DFT results

With r2SCAN meta-GGA, we obtain for tetragonal strontium vanadium nickel arsenide SrVNiAs₂ in I-4m2 a lowest ω_opt(Γ) (< 0 if imaginary) of 91.71 cm⁻¹.
With r2SCAN meta-GGA, we obtain for PtS in P42/m (+1.5% biaxial strain in the (001) plane) a lowest ω_opt(Γ) (< 0 if imaginary) of 77.70 cm⁻¹.
Calculations on SrRuP in P4/nmm (-0.8% biaxial strain in the (001) plane) with DFT (PBEsol) yield a lowest ω_opt(Γ) (< 0 if imaginary) of 85.60 cm⁻¹.
With DFT (PBEsol), we obtain for monoclinic InAl₂GaBAs₅ in Cm (+3% biaxial strain in the (001) plane, other dimensions held) a lowest ω_opt(Γ) (< 0 if imaginary) of 54.36 cm⁻¹.
Calculations on monoclinic Sc₂B₂O₄SeS in Cm (on the lattice of Y2B2O4SeS) with r2SCAN meta-GGA yield a lowest ω_opt(Γ) (< 0 if imaginary) of -84.79 cm⁻¹, a direction-averaged optical dielectric constant of 4.361 and a directionally averaged long-wavelength refractive index of 2.088.
With SOGGA11, we obtain for tetragonal RbMgH₂F in P4/mmm (+2.25% uniaxial strain along [110], other dimensions held) a lowest ω_opt(Γ) (< 0 if imaginary) of 106.7 cm⁻¹, a direction-averaged optical dielectric constant of 2.912 and a directionally averaged long-wavelength refractive index of 1.706.
With GFN1-xTB (tight binding), we obtain for TiS in P-6m2 (+2.25% shear strain between [1-100] and [0001]) a lowest ω_opt(Γ) (< 0 if imaginary) of 236.8 cm⁻¹.
With AM05, we obtain for ZrAgAl in P-6m2 (+1.5% uniaxial strain along [0001]) a lowest ω_opt(Γ) (< 0 if imaginary) of 107.2 cm⁻¹.
Calculations on rhombohedral In₂Sb₂S₃Se₃ in R3m with rVV10 yield a lowest ω_opt(Γ) (< 0 if imaginary) of 20.17 cm⁻¹.
With DFT (PBEsol), we obtain for Na2HgTe2 in I4/mmm a lowest ω_opt(Γ) (< 0 if imaginary) of -27.63 cm⁻¹, a photon energy at which the absorption coefficient reaches 10 μm⁻¹ of 2.637 eV, a power reflection coefficient at 589 nm of 23.25 %, a 589 nm refractive index of 2.843, an extinction coefficient at 589 nm of 0.220 and a 193 nm refractive index of 1.233.
Calculations on monoclinic magnesium lanthanum titanium oxide MgLa₂TiO₆ in C2/m (+2.4% uniaxial strain along [001], other dimensions held) with DFT (PBEsol) yield a lowest ω_opt(Γ) (< 0 if imaginary) of 86.68 cm⁻¹, a direction-averaged optical dielectric constant of 5.315 and a directionally averaged long-wavelength refractive index of 2.305.
Calculations on LaZn5P in P4/mmm with PET-OMat-S (machine-learned potential) yield a lowest ω_opt(Γ) (< 0 if imaginary) of -91.92 cm⁻¹.
Calculations on tetragonal intermetallic InTl₂ in I4/mmm with HSE06 hybrid DFT yield a lowest ω_opt(Γ) (< 0 if imaginary) of 30.53 cm⁻¹.
With PET-OMat-S (machine-learned potential), we obtain for tetragonal intermetallic ZrZnSn₂ in P4/mmm (on the lattice of ZrZnAl2) a lowest ω_opt(Γ) (< 0 if imaginary) of 137.2 cm⁻¹.
With r2SCAN meta-GGA, we obtain for cubic beryllium mercury sulfide BeHg₃S₄ in P-43m a lowest ω_opt(Γ) (< 0 if imaginary) of 24.67 cm⁻¹, an orientation-averaged phonon thermal conductivity at 300 K of 1.002 W/m·K and an orientation-averaged phonon thermal conductivity at 300 K for isotopically pure material of 1.003 W/m·K.
With DFT (PBEsol), we obtain for enargite (Cu₃AsS₄) (+1% biaxial strain in the (100) plane) a lowest ω_opt(Γ) (< 0 if imaginary) of 62.39 cm⁻¹.
With PET-OMat-S (machine-learned potential), we obtain for tetragonal intermetallic La₂ScAu in P4mm a lowest ω_opt(Γ) (< 0 if imaginary) of 53.06 cm⁻¹.
With r2SCAN meta-GGA, we obtain for orthorhombic Ga₄AlP₄Sb in Imm2 (-2% biaxial strain in the (001) plane) a lowest ω_opt(Γ) (< 0 if imaginary) of 64.80 cm⁻¹.
With SevenNet-l3i5 (machine-learned potential), we obtain for tetragonal rubidium gold fluoride Rb₂AuF₅ in P4/mmm (on the lattice of Rb2CuF5) a lowest ω_opt(Γ) (< 0 if imaginary) of -141.9 cm⁻¹.
Calculations on monoclinic AlPO₄ in P2/c with DFT (PBEsol) yield a lowest ω_opt(Γ) (< 0 if imaginary) of 287.7 cm⁻¹, a direction-averaged optical dielectric constant of 3.554 and a directionally averaged long-wavelength refractive index of 1.885. Measurements on AlPO4 (P3221) find an electronic permittivity of 2.35 (along c, optical value quoted from Weber's handbook). Measurements on AlPO4 (berlinite, P3121) find a refractive index of 1.524 (mean of ordinary and extraordinary indices, wavelength not clearly stated).
Calculations on hexagonal niobium telluride NbTe in P-6m2 with DFT-LDA yield a lowest ω_opt(Γ) (< 0 if imaginary) of 234.6 cm⁻¹.
With PET-OMAD-S (machine-learned potential), we obtain for rhombohedral TaSi₃C₄ in R3m a lowest ω_opt(Γ) (< 0 if imaginary) of 80.37 cm⁻¹.
With PET-MAD-S 1.6 (machine-learned potential), we obtain for rhombohedral ZnAlPS in R3m a lowest ω_opt(Γ) (< 0 if imaginary) of 88.92 cm⁻¹.
Calculations on orthorhombic copper silicide Cu₂Si in Immm with DFT-LDA yield a lowest ω_opt(Γ) (< 0 if imaginary) of 147.4 cm⁻¹.
Calculations on tetragonal ZnCN₂ in I-42d (-1% uniaxial strain along [110]) with DFT (PBEsol) yield a lowest ω_opt(Γ) (< 0 if imaginary) of 55.72 cm⁻¹, a direction-averaged optical dielectric constant of 3.718 and a directionally averaged long-wavelength refractive index of 1.928.
Calculations on tetragonal Cs₂SnCl₄Br₂ in I4/mmm with DFT (PBEsol) yield a lowest ω_opt(Γ) (< 0 if imaginary) of 33.26 cm⁻¹, a direction-averaged optical dielectric constant of 3.176 and a directionally averaged long-wavelength refractive index of 1.782.
With DFT (PBEsol), we obtain for triclinic SnHfSiGeO₇ in P1 (-2.4% uniaxial strain along [001]) a lowest ω_opt(Γ) (< 0 if imaginary) of 64.84 cm⁻¹, a direction-averaged optical dielectric constant of 4.332 and a directionally averaged long-wavelength refractive index of 2.081.
With DFT-LDA, we obtain for rhombohedral graphite (C) (-1% uniaxial strain along [11-20]) a lowest ω_opt(Γ) (< 0 if imaginary) of 879.6 cm⁻¹.
Calculations on orthorhombic barium strontium platinum germanide BaSrPt₂Ge₆ in Amm2 with HSE06 hybrid DFT yield a lowest ω_opt(Γ) (< 0 if imaginary) of 83.34 cm⁻¹.
Calculations on cubic lead tungsten fluoride PbWF₆ in Fm-3m (on the lattice of CaWF6) with DFT (PBEsol) yield a lowest ω_opt(Γ) (< 0 if imaginary) of -133.2 cm⁻¹.
With HSE06 hybrid DFT, we obtain for InGa3P2As2 in P3m1 (at 4 GPa) a lowest ω_opt(Γ) (< 0 if imaginary) of 46.75 cm⁻¹.
Calculations on L21 Co₂FeAl (-1.5% uniaxial strain along [111]) with EAM (force field) yield a lowest ω_opt(Γ) (< 0 if imaginary) of 193.3 cm⁻¹.